Calculated properties

* Nb6AlSn [Pm-3]: HSE06 density of states within about 0.2 eV of the Fermi level 1.030 states/eV per atom
* In2Ga3BP6 [Pmm2, no. 25]: optB88-vdW mean electron mass 0.34 electron masses
* GaAl2N2P [Cm, no. 8], (100)-plane biaxial strain: +1.2%: r2SCAN lowest optical phonon at the zone centre (negative if imaginary) 166.4 cm⁻¹, mean lattice thermal conductivity at 300 K 46.40 W/(m K), mean lattice thermal conductivity at 300 K with a single isotope of each element 47.83 W/(m K)
* ordered Hf0.5Ti0.5NiSi4 [P2/m, no. 10]: PET-OMat-S (machine-learned potential) volume 15.3 Å³ per atom
* copper vanadium oxide (CuV2O6) [P-1, no. 2], uniaxial strain ε = -1% along [001]: r²SCAN+rVV10 largest spin moment on one atom 0.676 μB [measured: CuV2O6 (P-1): ordered moment 0.72 μB (for Cu, assuming one of two possible magnetic structures, extrapolated to 0 K, by neutron diffraction, on a powder)]
* magnesium gold gallium selenide (Mg2AuGaSe4) [I-42m, no. 121], under 2 GPa pressure: MN15 volume 24.5 Å³ per atom
* chalcostibite CuSbS2, uniaxial strain ε = +0.5% along [001]: PBEsol volume 20.0 Å³ per atom [measured: unstrained CuSbS2 (Pnma): volume 20.69 Å³/atom (diffraction)]
* ferroelectric NaNO2: GAM volume 13.8 Å³ per atom [measured: volume 13.92 Å³/atom (diffraction)]